DFT results

r2SCAN+rVV10 run on La6 Sb2 Se3 Si1 (C2/m, #12) finished: volume per atom = 30.9 A^3/atom
r2SCAN+U run on Cu1 O4 Sn1 Zn1 (Imma, #74) finished: volume per atom = 11.5 A^3/atom
r2SCAN+rVV10 run on C₁₆H₁₃F₆N₅O (P1, #1) finished: volume per atom = 9.3 A^3/atom [experiment: volume 9.74 Å³/atom (100 K, diffraction)]
r2SCAN+U+rVV10 run on Br8 Fe7 O18 Sb10 (P1̄, #2) finished: volume per atom = 18.8 A^3/atom [experiment: volume 18.91 Å³/atom (293 K, diffraction)]
r²SCAN run on Ga1 In2 La1 Pd4 (R3̄m, #166) finished: volume per atom = 19.5 A^3/atom
r²SCAN run on Br1 Cd2 F1 O1 (C2/m, #12) finished: volume per atom = 18.4 A^3/atom
r²SCAN run on Au1 Ni2 Sc6 (Immm, #71) finished: volume per atom = 19.5 A^3/atom
r²SCAN run on Eu1 Fe1 O1 Se1 (Cmc2₁, #36) finished: volume per atom = 20.0 A^3/atom
r²SCAN run on In1 Si3 Sr4 (Pmm2, #25) finished: volume per atom = 29.9 A^3/atom
r2SCAN+rVV10 run on Cs3 S11 Ta2 (P2₁/c, #14) finished: volume per atom = 29.0 A^3/atom [experiment: volume 29.27 Å³/atom (293 K, diffraction)]
r²SCAN run on Ba2Ni2Zn7 (P-1) finished: volume per atom = 20.5 A^3/atom
r²SCAN run on Ca3 Ga1 Zn8 (R3m, #160) finished: volume per atom = 18.6 A^3/atom
r²SCAN run on Cl7 Na5 Sr1 (Cmcm, #63) finished: volume per atom = 23.5 A^3/atom
r²SCAN run on HfTaAl4 (F-43m) finished: volume per atom = 16.3 A^3/atom
r2SCAN+rVV10 run on At1 Au1 K2 (P2₁/m, #11) finished: volume per atom = 37.9 A^3/atom
r2SCAN+rVV10 run on K3 Pr1 Te6 Y2 (C2/m, #12) finished: volume per atom = 35.8 A^3/atom